DFT results

r²SCAN+rVV10 run on Li8BaAu (space group Amm2) finished: calculated band gap E_g = 0.00 eV
HSE06 hybrid DFT run on SrTaO3F (space group Cmc2_1) finished: calculated band gap E_g = 5.47 eV
r2SCAN meta-GGA run on CsAlH4 (space group F-43m) finished: calculated band gap E_g = 5.00 eV
DD-r²SCANH with spin-orbit coupling run on lead chloride hydroxide (space group C2/m) finished: calculated band gap E_g = 4.34 eV
HSE06 hybrid DFT run on rubidium iodate (space group R3m) finished: calculated band gap E_g = 3.97 eV; vs experiment: optical gap = 4.0 eV (at an unstated temperature)
HSE06 hybrid DFT run on gamma-CuI (space group F-43m) finished: calculated band gap E_g = 2.60 eV; vs experiment: band gap = 3.12 eV (γ, zincblende, 0 K, direct)
r2SCAN meta-GGA run on rubidium metaborate (space group Fd-3m) finished: calculated band gap E_g = 7.36 eV
r2SCAN meta-GGA run on LiTc3Pt2 (space group P-6m2) finished: calculated band gap E_g = 0.00 eV
HSE06 hybrid DFT run on cadmium dithiocyanate (space group Pnnm) finished: calculated band gap E_g = 4.45 eV
DD-r²SCANH with spin-orbit coupling run on MgGa2SiN4 (space group Pmn2_1) finished: calculated band gap E_g = 5.21 eV
HSE06 hybrid DFT run on dysprosium oxide telluride (space group I4/mmm) (remark: 4f levels left out) finished: calculated band gap E_g = 1.73 eV
HSE06 hybrid DFT run on KAgBi2S4 (space group C2/m) finished: calculated band gap E_g = 1.62 eV
r2SCAN meta-GGA run on sodium tetrathioarsenate (space group I-43m) finished: calculated band gap E_g = 1.95 eV
HSE06 hybrid DFT run on BiOF (space group Pnma) finished: calculated band gap E_g = 3.90 eV; vs experiment: BiOF (P4/nmm): band gap = 3.93 eV (powder, diffuse reflectance)
GW (G0W0 from r²SCAN) run on lead diformate (space group Imm2), start: r²SCAN finished: calculated band gap E_g = 6.19 eV
HSE06 hybrid DFT run on KScSe2 (space group R-3m) finished: calculated band gap E_g = 2.29 eV